Calculated properties

Formula	Space group	Case	experiment	Theory	Remark	Theoretical smallest direct gap [eV]
FrLuSe2	-	(11-20) film, about 8 Å thick (on the ordered crystal's own axes), with Cs for the outermost Fr	-	HSEsol	-	2.884
CaZn2Sb2	P-3m1	-	band gap = 0.26 eV (polycrystal, thermal gap from the Seebeck maximum)	r²SCAN	doubtful: the gap is so narrow that the bands may be crossed or inverted	0.116
CoI3	C2/m	-	-	HSE06	-	1.716
CuBiS2	R-3m	(11-20) surface, 10.4 Å thick film	bulk CuBiS2 (Pnma): band gap = 1.65 eV	HSEsol	-	1.283
RbPS3	Immm	(110) surface, 21.4 Å thick film	-	TASK	-	2.867
SrTcO3	-	film, in (110) orientation,, thickness ≈ 10 Å, indices referred to the ordered cell, S substituted for the outermost O	-	HSEsol	-	1.506
LiSrP	P6_3/mmc	(11-20) surface, 8.7 Å thick film	-	GW (G0W0 from r2SCAN)	-	2.064
KTl2Br3	Immm	(010) surface, 13.1 Å thick film	-	r²SCAN	-	3.506